First-principles data

LDA gives zinc-blende BP (F-43m) (+3% biaxial strain in the (001) plane) a volume of 11.8 Å³ per atom. Experimentally, unstrained BP (F-43m) has a volume of 11.68 Å³/atom (diffraction).

GGA-PBE predicts that HfTi2IrSi4 (Pm) has a volume of 15.2 Å³ per atom.

r²SCAN gives Ti2NbCo9 (Cmmm) a longest distance from Nb to its first shell of neighbours of 2.537 Å.

GGA-PBEsol predicts that LaRuBi2O6 (No. 146) has an energy of formation of -1.60 eV per atom.

GGA-PBEsol predicts that Sr2NiWO6 (strontium nickel tungstate) (No. 225) (on the lattice of Ba2NiWO6) (remark: doubtful) has a mean electron mass of 0.69 electron masses.

HSE06@PBE gives AlGaIn2P4 (No. 156) (P3m1 order with 10% unlike pairs) a calculated band gap of 1.37 eV. In the lab, Al0.25Ga0.25In0.5P (alloy, F-43m) shows a band gap of 2.25 eV (disordered alloy, at direct-indirect crossover composition).

rev-vdW-DF2 gives V3WSe2Te6 (No. 156) a net moment of 0.20 μB per atom.

LDA gives MoZrN2 (No. 164) (at 2.5 GPa) a volume of 10.6 Å³ per atom.